Q: What does PBEsol give for E-phase TiNiSi (+2% uniaxial deformation along [100])?
A: The volume is 13 Å³ per atom.
As measured, unstrained TiNiSi (Pnma) has a volume of 13.19 Å³/atom (diffraction).